First-principles data

NaAsS2 in Cc by HSE06 -> calculated maximum gap around the Fermi energy 2.346 eV, calculated energy gap between occupied and unoccupied states 2.346 eV [lab value: NaAsS2 (P21/c): band gap 2.23 eV]